DFT results

When a (100) slab of ordered InP₀.₅As₀.₅ in Pca2₁, #29 (10.9 Å thick film) is calculated with DFT (r2SCAN), the calculated smallest direct gap is 0.814 eV. We ran TASK on a (001) slab of Na₄UO₅ in I4/m, #87 (6.9 Å thick film) and found that its calculated smallest direct gap is 2.221 eV. When the (100) surface of HfO2 in C2/m (7.7 Å film) is calculated with hybrid DFT (HSE06), the calculated smallest direct gap is 5.539 eV. In the lab, bulk HfO2 (phase not stated) shows a smallest direct gap of 5.9 eV. We ran HISS+SOC on a (112̄0) slab of CdZn₄S₂Te₃ in R3m, #160 (6.2 Å thick film) and found that its calculated smallest direct gap is 2.875 eV. When a (100) slab of Ga₂AlAs₃ in C2, #5 (6.0 Å thick film) is calculated with PBEsol+D3, the calculated smallest direct gap is 0.317 eV. We ran hybrid DFT (HSE06) on the (001) surface of Sr3SeTe2 in Immm (13.8 Å film) and found that its calculated smallest direct gap is 2.363 eV. We ran N12-SX on BaGeAs₂ in I4̄2d, #122 and found that its calculated smallest direct gap is 1.208 eV. When PbCd₂SeTe₂ in Cm, #8 is calculated with hybrid DFT (HSE06), the calculated smallest direct gap is 2.164 eV. We ran hybrid DFT (HSE06) on the (010) surface of Si3CSn2 in Cm (3.8 Å film) and found that its calculated smallest direct gap is 1.504 eV. When a (111) slab of ceria (CeO₂) (9.3 Å thick film) is calculated with HISS, the calculated smallest direct gap is 4.346 eV. As measured, bulk CeO2 (cubic fluorite, Fm-3m) has a smallest direct gap of 3.27 eV (powder, UV-vis absorption). When an ultrathin sheet of ordered Hf₀.₅Zr₀.₅S₂ in C2/m, #12 (1-layer) is calculated with HISS, the calculated smallest direct gap is 2.476 eV. When a (101̄0) slab of Cs₂SnCl₆ in P3̄m1, #164 (12.5 Å thick film) is calculated with HISS, the calculated smallest direct gap is 4.926 eV. As measured, bulk Cs2SnCl6 (Fm-3m) has an optical gap of 4.53 eV (powder, diffuse reflectance). When the (10-10) surface of Li3LaAs2 in P-3m1 (11.2 Å film) is calculated with hybrid DFT (HSE06), the calculated smallest direct gap is 0.983 eV. When the (010) surface of Cs2AgCuO4 in Amm2 (5.2 Å film) is calculated with hybrid DFT (HSE06), the calculated smallest direct gap is 3.196 eV. We ran HSEsol on the (100) surface of SnGe4Si in I-4m2 (8.2 Å film, hydrogen-capped) and found that its calculated smallest direct gap is 1.429 eV. We ran hybrid DFT (HSE06) on a (100) slab of ordered InP₀.₂As₀.₈ in Imm2, #44 (4.3 Å thick film) and found that its calculated smallest direct gap is 2.269 eV.